Computed values

Task: estimate the r2SCAN result for orthorhombic lithium manganese(III) oxide.
Answer: magnetic moment 0.00 μ_B/atom

Task: estimate the r2SCAN result for ZrVCl₆ (Fm3̄m) (on the lattice of ZrTaCl6).
Answer: maximum spin magnetic moment on a single atom 2.542 Bohr magnetons

Measurements on LaS (cubic, Fm-3m) at ambient pressure find a density of 5.61 g/cm³ (298 K). Measurements on LaS (rocksalt, Fm-3m) at ambient pressure find a = 5.857 Å (powder XRD).
Task: estimate the PBEsol result for rock-salt lanthanum monosulfide (at 1.5 GPa).
Answer: lattice parameter a 5.773 angstrom, calculated density 5.903 g cm⁻³, average nearest-neighbor distance 2.886 angstrom, shortest bond length from La to its first coordination sphere 2.886 angstrom, first-shell La bond distance (max.) 2.886 angstrom and volume change -1.599 %

Q: What does PBEsol+D3 give for InAlNSb (P3m1) (+4.5% shear strain between [11-20] and [1-100])?
A: The DOS near EF (about ±0.2 eV) is 0.235 states/eV per atom.

Task: estimate the PBEsol result for delafossite AgTaN₂ (+0.5% biaxial strain in the (11-20) plane).
Answer: directional harmonic mean hole mass ⟨1/mh*⟩⁻¹ 0.330 m0

Task: estimate the LDA+U result for CoCdCr₄O₈ (F4̄3m) (remark: not the ground state).
Answer: maximum spin magnetic moment on a single atom 2.950 Bohr magnetons

Task: estimate the r2SCAN result for HfMoSi₂C₄ (P3m1) (-2% biaxial strain in the (0001) plane) (remark: doubtful).
Answer: DOS near EF (about ±0.2 eV) 0.243 states/eV per atom

Task: estimate the PET-OMat-S (machine-learned potential) result for K2TiMoO6 (P4/mmm).
Answer: softest optical mode frequency at q = 0 (negative if unstable) -321.2 cm-1

Q: What does PBEsol give for CaMgFeH₆ (F4̄3m)?
A: The GH is 51.15 GPa, the Young's modulus (Voigt–Reuss–Hill average) is 124.0 GPa, the elastic modulus C11 is 154.2 GPa, the elastic modulus C12 is 30.43 GPa and the elastic modulus C44 is 45.02 GPa.

Q: What does PBE give for CaZnO₂ (P4̄m2)?
A: The conduction-band effective mass is 0.33 m0.

Q: What does rVV10 give for ordered ZnS₀.₅Se₀.₅ (P3m1) (+2% biaxial strain in the (0001) plane)?
A: The V/N is 22.4 Å^3/atom.

Q: What does PBEsol give for ordered CsGeCl₁.₅Br₁.₅ (P4̄m2)?
A: The calculated density is 4.112 g cm⁻³, the average nearest-neighbor distance is 2.873 angstrom, the lattice parameter a is 5.346 angstrom, the unit cell dimension c is 10.70 angstrom and the average distance from the Ge site to its 6 nearest neighbors is 2.674 angstrom.

Task: estimate the r2SCAN result for a two-dimensional (2D) nanosheet of CdSeMoO₆.
Answer: E_vac − E_VBM 8.87 eV

Task: estimate the PET-OMat-S (machine-learned potential) result for Pt2Pd2GeSi3 (Pm) (at 5 GPa).
Answer: V/N 15.1 Å^3/atom

In experiments on GaP (F-43m), the Poisson's ratio is 0.31 (single crystal), the longitudinal speed of sound is 6.32 km/s (298 K) and the transverse speed of sound is 3.75 km/s. In experiments on GaP (cubic, F-43m), the Debye temperature is 445 K (300 K). In experiments on GaP (zinc-blende, F-43m), the Knoop hardness is 950 kgf/mm².
Q: What does GFN1-xTB (tight binding) give for wurtzite GaP (P63mc)?
A: The elastic modulus C44 is 32.17 GPa, the VRH Poisson's ratio is 0.262, the estimated Vickers hardness (empirical correlation) is 5.910 GPa, the polycrystalline P-wave velocity is 5.717 km s⁻¹, the transverse sound velocity vt of the polycrystalline aggregate is 3.248 km s⁻¹ and the Debye temperature derived from elastic moduli is 380.6 K.

Task: estimate the r2SCAN result for Ti₂CuAl (P3m1).
Answer: V/N 15.4 Å^3/atom

In the lab, unstrained SnSe2 (P-3m1) shows a volume of 25.73 Å³/atom (diffraction).
Task: estimate the MACE-MPA-0+D3(BJ) (machine-learned potential) result for 1T-tin diselenide (+1.5% uniaxial strain along [11-20]).
Answer: V/N 25.9 Å^3/atom

Q: What does LDA give for TaSi (Cmmm)?
A: The DOS near EF (about ±0.2 eV) is 0.408 states/eV per atom, the Fermi velocity averaged over the Fermi surface is 8.366 10⁵ m/s, the GH is 92.68 GPa, the Young's modulus (Voigt–Reuss–Hill average) is 240.6 GPa, the VRH Poisson's ratio is 0.298 and the polycrystalline P-wave velocity is 5.310 km s⁻¹.

Task: estimate the PBEsol result for BaPbTi₂O₆ (I4mm).
Answer: lattice parameter a 5.555 angstrom, unit cell dimension c 8.225 angstrom, calculated density 7.016 g cm⁻³, average nearest-neighbor distance 2.042 angstrom, shortest bond length from Ba to its first coordination sphere 2.752 angstrom and first-shell Ba bond distance (max.) 2.943 angstrom

Q: What does r2SCAN give for Ti₃PdSi₄ (Pmmm) (at 16 GPa)?
A: The V/N is 13.1 Å^3/atom.

Q: What does PBEsol+D3 give for ordered Mg₀.₂₅Cd₀.₂₅Zn₀.₅O (Amm2)?
A: The transverse sound velocity vt of the polycrystalline aggregate is 2.059 km s⁻¹ and the Debye temperature derived from elastic moduli is 294.5 K.

Q: What does PBE+U give for MnGaB₃O₇ (Cmme)?
A: The V/N is 8.8 Å^3/atom.

Q: What does rigid-ion Morse (force field) give for SrFe₂TiO₆ (R3)?
A: The softest optical mode frequency at q = 0 (negative if unstable) is 143.3 cm-1.

Q: What does optB88-vdW give for Mn₂Fe₃ (Fmmm) (-3.6% biaxial strain in the (001) plane)?
A: The DOS near EF (about ±0.2 eV) is 1.215 states/eV per atom, the spin polarization near the Fermi level is 31.19 % and the maximum spin magnetic moment on a single atom is 1.983 Bohr magnetons.

Q: What does PBE+D3 give for Au₃AgIn (P3m1) (-2% biaxial strain in the (0001) plane)?
A: The DOS near EF (about ±0.2 eV) is 0.333 states/eV per atom and the mean in-plane stress σ∥ (positive = tensile) is -0.944 GPa.

Task: estimate the PBE result for BaZrO₂ (R3m) (-3% uniaxial strain along [0001]).
Answer: mean strain normal to the load axis 0.445 %

Measurements on GaN (P63mc) find a volume of 11.52 Å³/atom (diffraction).
Q: What does r2SCAN give for gallium nitride?
A: The V/N is 11.4 Å^3/atom.

Task: estimate the PBEsol result for tantala (Cmmm) (-1.6% biaxial strain in the (001) plane).
Answer: softest optical mode frequency at q = 0 (negative if unstable) -85.94 cm-1

Task: estimate the PBEsol+U result for a two-dimensional (2D) nanosheet of manganese phosphorus trisulfide (remark: not the ground state).
Answer: magnetic moment 1.00 μ_B/atom

Measurements on KNbO3 (orthorhombic perovskite, Amm2) find a formation enthalpy of -1336 kJ/mol, or -2.769 eV/atom (powder, 298 K, oxide melt solution calorimetry with thermochemical cycle).
Q: What does PBE give for rhombohedral potassium niobate?
A: The formation enthalpy is -2.56 eV/atom.

Task: estimate the PBE result for AsTe (P6₃/mmc) (started as wurtzite) (remark: doubtful).
Answer: DOS near EF (about ±0.2 eV) 0.610 states/eV per atom

Q: What does WC give for Cu₃PTe₄ (I4̄2m) (+2% biaxial strain in the (100) plane, other dimensions held)?
A: The DOS near EF (about ±0.2 eV) is 0.307 states/eV per atom.